Calculated properties

crystal & symmetry & system & method & remark & result & measured \\
\hline
Sr3CrO5 & P4/ncc & element: O, u: Cr 2 & r²SCAN+U with 2 eV on Cr & - & surface V_O formation energy 3.02 eV & - \\
Zr7SnO16 & P-1 & - & HSE06 hybrid DFT & - & theoretical band gap including spin-orbit coupling 4.82 eV & - \\
LiMg14Ni4TcO20 & P-1 & - & r²SCAN+U & - & mean atomic volume 9 Å³/atom & - \\
Ti$_3$CrC$_4$ & #65 & - & r2SCAN meta-GGA & - & enthalpy of formation -0.7 eV atom⁻¹ & - \\
Dy$_2$Pt$_6$Ga & #12 & - & r2SCAN meta-GGA & - & mass density 16.07 g/cc; E$_{hull}$ (compound itself excluded from the hull) 0 meV atom⁻¹; N(E$_F$) 0.45 per eV per atom & - \\
BeGa$_2$O$_4$ & #227 & - & a fit to the RPA's screening (on r²SCAN's bands) & - & screening parameter μ 1.52 Å⁻¹ & - \\
Sr$_7$PtSn$_8$O$_{24}$ & #99 & compare: mixture & RPBE & - & V$_{RPBE}$ 14.30 Å³/atom; RPBE formation energy -1.832 eV atom⁻¹ & - \\
Ac2TeSe & P4/mmm & - & r²SCAN+rVV10 & - & mass density 8.87 g/cc; E$_{hull}$ (compound itself excluded from the hull) 186 meV atom⁻¹; E$_{coh}$ 5.00 eV atom⁻¹; N(E$_F$) 0.39 per eV per atom & - \\
(NH$_4$)$_2$C$_2$O$_4$·H$_2$O & #32 & - & r²SCAN+rVV10 & - & K$_0$ 23 GPa & - \\
KIr$_2$Ge$_2$ & #139 & (001) surface & RPBE & relaxed again to a c axis 11% longer than its try's & *CO adsorption energy ΔE from RPBE -0.22 eV & - \\
BiGaO$_3$ & #167 & - & r2SCAN meta-GGA & - & enthalpy of formation -1.6 eV atom⁻¹ & - \\
Li6PbZnGa4F24 & P312 & - & r²SCAN+rVV10 & - & mean atomic volume 10 Å³/atom & - \\
Y$_2$Ta$_2$O$_5$N$_2$ & #141 & - & r2SCAN meta-GGA & - & net magnetic moment μ 0.0 μB/atom & - \\
LaBO$_3$ & #15 & - & HSEsol & - & theoretical minimum vertical gap between the valence and conduction bands 6.71 eV; mass density 5.35 g/cc; E$_{hull}$ (compound itself excluded from the hull) -54 meV atom⁻¹ & LaBO3 (high-temperature monoclinic, P21/m): density = 5.06 g/cm³ (directly measured density) \\
SnAs & #12 & $\mathrm{H_{i}}$ & r²SCAN+rVV10, against HSE06's band edges & - & ΔE$_{form}$(H_i, q = +1) at the VBM 1.07 eV & - \\
TiCoSn & #216 & - & r2SCAN meta-GGA & - & highest magnetic moment on any atom 1.03 μB; spontaneous magnetization 0.00 T; magnitude of the spin polarisation P at the Fermi energy 0.00 %; energetic preference for ferromagnetism over the lowest-lying alternative ordering -21 meV per magnetic atom & saturation moment per atom = 0.119 μB (C1_b half-Heusler) \\
CaTi$_2$O$_5$ & #4 & - & HSE06 hybrid DFT & - & theoretical minimum vertical gap between the valence and conduction bands 3.16 eV; mass density 4.01 g/cc; E$_{hull}$ (compound itself excluded from the hull) 38 meV atom⁻¹ & - \\
Rb5AgP2 & P63/mmc & - & r2SCAN meta-GGA & - & mean atomic volume 37 Å³/atom & - \\
FeRu$_2$Al$_3$ & #65 & nonmagnetic calculation & r2SCAN meta-GGA & - & mass density 7.36 g/cc; E$_{coh}$ 5.16 eV atom⁻¹; N(E$_F$) 1.045 per eV per atom & - \\
CsMgPO$_4$ & #62 & - & HSE06 hybrid DFT & - & mean atomic volume 17 Å³/atom & volume = 17.02 Å³/atom (293 K, diffraction) \\
Pa$_2$GeO$_6$ & #11 & - & r²SCAN+rVV10 & - & K$_0$ 131 GPa & - \\
Sr3GeSi2O9 & C2/c & - & HSE06 hybrid DFT & - & theoretical bandgap energy 6.0 eV & - \\
YNi$_3$Cu$_2$ & #191 & (20$\bar{2}$1) surface, nonmagnetic calculation & r2SCAN meta-GGA & - & surface formation energy 1.9 J m⁻² & - \\
La4Ga6BrF & R3m & - & r²SCAN+rVV10 & - & enthalpy of formation -1.4 eV atom⁻¹ & - \\